Calculated properties

crystal, space group, case, method, remark, result, measured
FeMn5, "P-62m, #189", +2.25% shear strain between [11-20] and [1-100], HISS, -, DOS within ~0.2 eV of E_F 0.506 states/eV per atom; strain-induced change in total energy -83.56 meV/atom; shear component of the stress tensor -13.75 GPa, -
indium(I) chloride, "P6_3/mmc, #194", -, DFT-HSE06, -, computed direct band gap 3.302 eV, -
In6Sb3Te2Se, "C2/m, #12", -, DFT-HSE06, without LO-TO splitting, maximum zone-center phonon frequency (no LO-TO splitting) 147 1/cm, -
CuZn4, "I4/mmm, #139", -, BEEF-vdW, -, volume 14.7 Å³ per atom, -
CaRhAl, P-62m, -, PET-MAD-S 1.6 (machine-learned potential), -, shear modulus (VRH average) 43.13 GPa; Young's modulus (Voigt–Reuss–Hill average) 111.0 GPa; C11 133.4 GPa; C12 58.11 GPa; C13 63.68 GPa; C33 141.6 GPa, -
beta-gallium telluride, -, "+2.4% uniaxial strain along [1-100], other dimensions held", r²SCAN+D3(BJ), without LO-TO splitting, maximum zone-center phonon frequency (no LO-TO splitting) 284 1/cm, "GaTe (P63/mmc): highest zone-centre phonon 287.3 cm⁻¹ (film, 9 nm, Raman)"
PdKLiH2, "I4mm, #107", -, PET-OMAD-S (machine-learned potential), without LO-TO splitting, maximum zone-center phonon frequency (no LO-TO splitting) 1849 1/cm, -
tetragonal IrV, -, -, SCAN, -, volume 13.3 Å³ per atom, volume 13.79 Å³/atom (diffraction)
InAl7As5Bi3, "R3m, #160", -, PBE0+SOC, -, computed direct band gap 0.458 eV, -
yttrium orthoaluminate perovskite, -, -1.2% uniaxial strain along [100], DFT-PBEsol, -, frequency of the lowest Γ-point optical mode (negative values denote imaginary frequencies) 126.9 1/cm; mean clamped-ion dielectric constant 4.167; direction-averaged n(0) 2.041, "unstrained YAlO3 (Pnma): refractive index 1.938 (at 589 nm); unstrained YAlO3 (orthorhombic distorted perovskite (Pbnm), Pnma): electronic permittivity 3.677 (single crystal, along a, 300 K, spectroscopic ellipsometry)"
GePbC3, R-3m, -, r²SCAN+rVV10, -, frequency of the lowest Γ-point optical mode (negative values denote imaginary frequencies) -80.96 1/cm, -
Heusler SnPd2Lu, -, -, optPBE-vdW, without LO-TO splitting, maximum zone-center phonon frequency (no LO-TO splitting) 127 1/cm, -